First-principles data

evGW0@r²SCAN gives CdGaAsS (R3m) a calculated band gap of 1.65 eV. hybrid DFT (HSE06) gives AgBiOSe (P4/nmm) (+1.5% biaxial strain in the (110) plane) a calculated band gap of 1.07 eV. In the lab, unstrained AgBiOSe (P4/nmm) shows a band gap of 0.96 eV (powder, optical characterization).